Ba3In2(HPO3)6 (R-3): theory against experiment

Volume: calculated: r²SCAN 14.2 Å³/atom | expt.: 13.95 Å³/atom (293 K, diffraction)